Calculated properties

[HSEsol] cubic ordered Al0.25In0.75N [P-43m, No. 215]: computed largest energy gap near the Fermi level = 1.507 eV, computed highest occupied to lowest unoccupied eigenvalue gap = 1.507 eV
[HSE06@PBE] Ga2Te2ClI [P2/m], sheet, 1 layer (remark: doubtful): conduction band minimum below the vacuum level = 4.11 eV
[GGA-PBE] NbPS [Immm]: cell parameter a = 3.458 angstrom, unit-cell parameter b = 4.724 angstrom, unit-cell edge length c = 11.99 angstrom, crystal density = 5.290 g cm⁻³, average distance from each atom to its closest neighbor = 2.477 angstrom, smallest interatomic separation = 2.247 angstrom; vs measured: a = 3.438, b = 4.725, c = 11.88 Å (diffraction, on the paper's own axes), density = 5.29 g/cm³ (powder)
[GGA-PBE] tetragonal strontium copper antimonide (SrCu2Sb2) [P4/nmm, No. 129], (100) surface plane, 9.2 Å thick: average distance from each atom to its closest neighbor = 2.756 angstrom, distance between the top and bottom atomic planes of the slab = 7.283 angstrom, smallest interatomic separation = 2.584 angstrom
[GGA-PBE] trigonal lithium silver chloride (LiAgCl2) [P3m1, No. 156]: computed largest energy gap near the Fermi level = 2.381 eV, computed highest occupied to lowest unoccupied eigenvalue gap = 2.381 eV
[GGA-PBEsol] hexagonal potassium mercury arsenide (K2HgAs) [P6_3/mmc, No. 194]: cell parameter a = 5.180 angstrom, unit-cell edge length c = 10.51 angstrom, crystal density = 4.810 g cm⁻³, average distance from each atom to its closest neighbor = 3.224 angstrom, smallest interatomic separation = 2.991 angstrom
[PBEsol0] orthorhombic ordered Hf0.5Zr0.5O2 [Pban, No. 50]: computed band gap = 6.64 eV
[rev-vdW-DF2] rocksalt lead monotelluride [Fm-3m, No. 225], (001) surface plane, 16.1 Å thick: ionization potential = 4.71 eV; vs measured: PbTe (Fm-3m): ionisation energy = 5 eV (photoemission threshold)
[LDA] β-GaAlO3, (100) surface plane, 11.5 Å thick: surface energy = 0.93 J/m2
[LDA] rhombohedral ordered Sn0.5Si0.5C [R3m, No. 160], (11-20) surface plane, 5.0 Å thick (remark: doubtful: it includes the strain energy of another functional's geometry): surface energy = 2.03 J/m2
[GGA-PBEsol] B2 iron rhodium, Ir at the Rh position (Ir_Rh), 1 of 16 replaced: ΔE_sub = 0.16 eV
[LDA] tetragonal aluminum orthotantalate [I4_1md, No. 109], (110) surface plane, 4.6 Å thick (remark: doubtful: it includes the strain energy of another functional's geometry): surface energy = 1.42 J/m2
[GGA-PBEsol] spinel nickel cobalt sulphide: enthalpy of formation = -0.59 eV atom⁻¹
[r²SCAN] orthorhombic Ta3CN2 [Pmm2, No. 25], neutral C-on-N antisite defect (C_N) (site 3 of 3), 24-site supercell: mean outward relaxation of the nearest neighbours around the defect = -0.001 angstrom, maximum displacement of a host atom from its unrelaxed position = 0.028 angstrom
[GGA-PBEsol] FeB-type lanthanum monosilicide [Pnma, No. 62], (010) surface plane, 5.9 Å thick: average distance from each atom to its closest neighbor = 2.753 angstrom, distance between the top and bottom atomic planes of the slab = 4.060 angstrom, smallest interatomic separation = 2.392 angstrom
[GGA-PBEsol] trigonal tantalum niobium carbide (TaNbC) [P3m1, No. 156], (11-20) surface plane, 7.8 Å thick: DOS within ~0.2 eV of E_F = 0.633 states/eV per atom